Computed values

Q: What does MEAM (force field) give for MnFeCo3Ni3 in R-3m, #166 (+1.5% isotropic strain within the (0001) plane)?
A: The strain energy is 5.031 meV/atom and the average in-plane stress (tensile positive) is 4.625 GPa.

Q: What does GGA-PBEsol give for Ta2Nb2VN5 in C2/m, #12 (external pressure of 6 GPa)?
A: The N(E) within ~0.2 eV of EF is 0.456 states/eV per atom.

Task: estimate the r²SCAN result for ZrSiC2 in P3m1, #156.
Answer: harmonic mean of the directional hole effective masses 2.729 m_0

Task: estimate the r²SCAN result for B13N2 in R-3m (at 8 GPa).
Answer: N(E) within ~0.4 eV of EF 0.175 states/eV per atom

Task: estimate the GGA-PBE result for corundum-type Ga2O3.
Answer: formation energy from the elements -1.8 eV per atom
Measurements on Ga2O3 (C2/m) find a formation enthalpy of -1089 kJ/mol, or -2.258 eV/atom (298 K, Kubaschewski thermochemical tables).

Task: estimate the GGA-PBE result for Cd2SSe in P4/mmm, #123.
Answer: cell volume per atom 22 Å³/atom

Task: estimate the GGA-PBEsol result for Pb4TeSe3 in Pm-3m, #221 (uniaxial strain ε = -1.2% along [111]).
Answer: cell volume per atom 29 Å³/atom

Q: What does GW (G0W0@PBE) give for Ga3P2As in P3m1, #156 (external pressure of 6 GPa)?
A: The calculated band gap is 1.8 eV.

Q: What does r²SCAN give for Na2PdC2 in P-3m1, #164?
A: The electron effective mass is 0.23 m_0.

Q: What does r²SCAN+D3(BJ) give for HfPtSe4 in C2/m (-0.8% biaxial strain in the (100) plane)?
A: The a-axis length is 13.53 Å, the b is 3.690 Å, the cell length c is 6.152 Å, the mass density is 8.140 g/cc, the average nearest-neighbor distance is 2.561 Å and the d_min(Pt–first shell) is 2.536 Å.

Task: estimate the GGA-PBEsol result for Sr3SiSe in P3m1, #156 (remark: doubtful).
Answer: harmonic mean of the directional hole effective masses 0.436 m_0

Task: estimate the GGA-PBE result for C40 TaSi2 in P6422, #181.
Answer: N(E) within ~0.2 eV of EF 0.354 states/eV per atom

Task: estimate the WC result for In3GaO6 in R3.
Answer: calculated band gap 1.3 eV

Q: What does revPBE+D3(BJ) give for Sn3Ge5C2 in Imm2, #44 (remark: doubtful: the k-mesh, or the interpolation on it, may be too coarse)?
A: The N(E) within ~0.2 eV of EF is 0.158 states/eV per atom.

Q: What does GGA-PBEsol give for TaCu in R-3m (+1.5% biaxial strain in the (0001) plane)?
A: The cell volume per atom is 15 Å³/atom.

Task: estimate the non-SCC DFTB (tight binding) result for 24R-SiC in R3m (+1.2% uniaxial strain along [1-100]).
Answer: cell volume per atom 11 Å³/atom
Experiment gives unstrained SiC (24-layer polytype, R3m) a volume of 10.37 Å³/atom (diffraction).

Task: estimate the GGA-PBE result for HfW3Mo2N6 in C2/m, #12 (external pressure of 4 GPa).
Answer: cell volume per atom 10 Å³/atom

Task: estimate the revPBE result for Mn2CoCuSb2 in P-4m2, #115.
Answer: N(E) within ~0.2 eV of EF 0.271 states/eV per atom, electron spin polarization in an energy window around EF 96.89 % and highest spin moment of any atom 3.671 μB

Q: What does PBE+D3(BJ) give for HfTiI8 in P2, #3 (remark: doubtful)?
A: The electron effective mass is 2.20 m_0.

Q: What does r²SCANh give for NiSb2O4 in P42/mbc, #135 (remark: not the ground state; doubtful: the step to a band edge, which was taken from another method's bands, may not hold here)?
A: The calculated band gap is 2.5 eV.

Task: estimate the LDA+U result for Nd3Tl in Pm-3m.
Answer: cell volume per atom 28 Å³/atom
As measured, Nd3Tl (Pm-3m) has a volume of 29.81 Å³/atom (diffraction).

Q: What does DFT-LDA give for Ag2Cl3 in R-3c, #167?
A: The a-axis length is 6.434 Å, the cell length c is 17.50 Å, the mass density is 5.116 g/cc and the average nearest-neighbor distance is 2.552 Å.

Task: estimate the r²SCAN result for Pb3SnTi2O9 in P4/mmm, #123.
Answer: calculated band gap 2.1 eV

Q: What does DFT-LDA give for Ag3Cu3Sn2 in Pmm2, #25 (-1% isotropic strain within the (001) plane)?
A: The cell volume per atom is 16 Å³/atom.

Task: estimate the GGA-PBE result for rock-salt ScN in Fm-3m (-1% biaxial strain in the (001) plane).
Answer: wavenumber of the lowest-lying optical phonon at the Brillouin zone centre (negative if imaginary) 264.8 cm⁻¹

Q: What does GGA-PBEsol give for Li4NH in I41/a, #88 (+1% isotropic strain within the (100) plane) (remark: without LO-TO splitting)?
A: The highest Γ-point phonon frequency is 910 cm⁻¹.
As measured, unstrained Li4NH (I41/a) has a highest zone-centre phonon of 775 cm⁻¹ (powder, Raman spectroscopy).

Task: estimate the GGA-PBE result for WMo2C3 in P-6m2.
Answer: N(E) within ~0.4 eV of EF 0.205 states/eV per atom

Q: What does DFT-LDA give for Pd3Pt5 in I4/mmm, #139?
A: The N(E) within ~0.2 eV of EF is 1.914 states/eV per atom.

Q: What does EAM (force field) give for W3Mo in C2/m, #12 (ordered, space group R-3m)?
A: The cell volume per atom is 16 Å³/atom.

Task: estimate the GGA-PBE result for CdZnTe2 in P3m1, #156 (+0.8% isotropic strain within the (0001) plane).
Answer: electron effective mass 0.06 m_0

Task: estimate the PBEsol+D3(BJ) result for HgPBr in Cm, #8 (+1.5% isotropic strain within the (001) plane).
Answer: N(E) within ~0.2 eV of EF 0.110 states/eV per atom

Q: What does r²SCAN+D4 give for AuSbPBr in P3m1, #156 (external pressure of 0.5 GPa)?
A: The calculated band gap is 0.0 eV.